LaAlN₂ (P4/nmm, #129) / DFT (r2SCAN) / volume: 13.2 Å^3/atom
PbBiO (P2₁/m, #11) / rev-vdW-DF2 / volume: 28.2 Å^3/atom
RbNbS2 (R3m) / r2SCAN+rVV10 / volume: 20.9 Å^3/atom
BaCuBr3 (Ama2) / r2SCAN+rVV10 / volume: 28.5 Å^3/atom
LuAg₂Si₂ (I4/mmm, #139) / DFT (r2SCAN) / volume: 17.9 Å^3/atom
Ca₂Mg₄Zn₅ (Ibam, #72) / DFT (PBEsol) / volume: 20.4 Å^3/atom
CuTeSe (Pmn2₁, #31) / r2SCAN+rVV10 / volume: 21.8 Å^3/atom
ZrTe4 (P4/mcc) / r2SCAN+rVV10 / volume: 31.5 Å^3/atom
AlB2-type CaGa₂ / DFT (r2SCAN) / volume: 22.8 Å^3/atom
NiSi3P4 (P-43m) / DFT (r2SCAN) / volume: 17.3 Å^3/atom; vs experiment: NiSi3P4 (I-42m): volume 17.22 Å³/atom (diffraction)
Sn3Sb2 (R-3m) / rev-vdW-DF2 / volume: 29.9 Å^3/atom
BiMoSbO₆ (Pca2₁, #29) / DFT (r2SCAN) / volume: 14.0 Å^3/atom